Calculated properties

According to LDA (charged gate), CCH|Si1Ge3Si1|H at +0.5% strain with 4×10¹² holes per cm² has a ΔEg (Stark) of -26 meV, a gate voltage of 0.962 V and a capacitance-equivalent oxide thickness of 2.20 nm.
At the r²SCAN level, SnO [I41/a] shows a mass density of 5.50 g/cm^3, a signed distance to the hull of all other phases (positive above) of 51 meV/atom and a cohesive energy Ec of 4.40 eV atom⁻¹. When SnO (P4/nmm) is measured, the cohesive energy is 837.1 kJ/mol (standard enthalpy of atomisation at 298 K). When SnO (tP4, P4/nmm) is measured, the density is 6.45 g/cm³.
According to r²SCAN, hexagonal perovskite Ba5Ta4O15 has a volume per atom of 14.4 Å^3/atom. In experiments on it, the volume is 14.29 Å³/atom (298 K, diffraction).
At the r2SCAN+rVV10 level, gamma-zirconium monohydride shows a volume per atom of 13.0 Å^3/atom. In the lab, ZrH (P42/mmc) shows a volume of 13.01 Å³/atom (diffraction).
According to r²SCAN, tetragonal MgTa2Pt2Sn [No. 115] has a volume per atom of 19.8 Å^3/atom.
At the GGA-PBE level, half-Heusler TiFeSb shows a mass density of 7.06 g/cm^3, a signed distance to the hull of all other phases (positive above) of -16 meV/atom, a cohesive energy Ec of 4.66 eV atom⁻¹ and a density of states at the Fermi energy of 0.83 per eV per atom.
According to GGA-PBE, cubic trinickel phosphide [No. 221] has a volume per atom of 10.7 Å^3/atom. When Ni3P (I-4) is measured, the volume is 10.98 Å³/atom (diffraction).
At the r²SCAN level, VIrGe [Pnma] (no spin) shows a mass density of 12.11 g/cm^3, a cohesive energy Ec of 5.57 eV atom⁻¹ and a density of states at the Fermi energy of 0.44 per eV per atom.
At the r2SCAN+D4 level, the 2H-molybdenum disulfide(0001) surface shows an E_vac − E_VBM of 5.68 eV. In experiments on MoS2 (2H monolayer, P63/mmc), the ionisation energy is 6.02 eV (monolayer, UPS).
At the r²SCAN level, orthorhombic Ba2RhPt2 [No. 64] shows an enthalpy of formation of -0.69 eV atom⁻¹.
According to r2SCAN with spin-orbit coupling, trigonal HfBrCl [No. 164] has a r2SCAN spin splitting at the valence band maximum of 0.000 meV, a Rashba parameter at the VBM (r2SCAN) of 0.00 eV Å, a r2SCAN spin splitting at the conduction band minimum of 0.000 meV, a Rashba parameter at the conduction band minimum (r2SCAN) of 0.00 eV Å and a r2SCAN VBM valley splitting of 0.000 meV.
According to GGA-PBE, orthorhombic Hf2Pd3Au3 [No. 25] has a volume per atom of 17.3 Å^3/atom.
At the r2SCAN+D4 level, alpha-germanium selenide [No. 62] shows a mass density of 5.25 g/cm^3. Measurements on it find a density of 5.6 g/cm³ (orthorhombic, 298 K).
At the r2SCAN+rVV10 level, AcAlN2 [P4/nmm] shows a volume per atom of 14.1 Å^3/atom.
According to r²SCAN, the hexagonal Ni5GaSb3(10-13) surface [No. 187] (no spin) has a γ_surf of 1.28 J/m2.
At the B3LYP-D3(BJ) saddle energies with OrbMol vibrations in Eyring rates level, HF with trifluoroacetic acid, 120 °C, 10000 Pa (remark: the pressure is the additive's, beside 1,000 Pa of HF) shows a fraction of the nitride etch rate due to the additive of 1, a base-10 logarithm of the etch rate of the nitride in nm/min of 0.18 and a base-10 logarithm of the selectivity for nitride of 8.67.
According to r²SCAN, tetragonal HfNiCuSi2 [No. 129] has a volume per atom of 13.7 Å^3/atom.
At the r²SCAN level, tetragonal Tm2BCN [No. 107] shows an enthalpy of formation of -1.02 eV atom⁻¹.
At the r²SCAN level, the rhombohedral NaTi3P4(01-18) surface [No. 166] shows a γ_surf of 0.68 J/m2.
At the optB86b-vdW level, trigonal BaBi2O6 [No. 162] shows a mass density of 6.84 g/cm^3 and a signed distance to the hull of all other phases (positive above) of 17 meV/atom.
According to r²SCAN, LiPbF3 [Amm2] has a net spin moment of 0.00 μ_B/atom.
At the DD-RSH-CAM, with the vacuum from r2SCAN+rVV10 level, the trigonal Th2COSe(11-20) surface [No. 156] shows an ionisation energy (DD-RSH-CAM) of 3.77 eV and an electron affinity (EA) from the DD-RSH-CAM hybrid functional of 1.74 eV.
According to r2SCAN+rVV10, monoclinic BaBe3Se4 [No. 12] has an enthalpy of formation of -1.22 eV atom⁻¹.
At the HSE06 level, hexagonal SrBe3O4 [No. 190] shows a calculated band gap of 5.75 eV.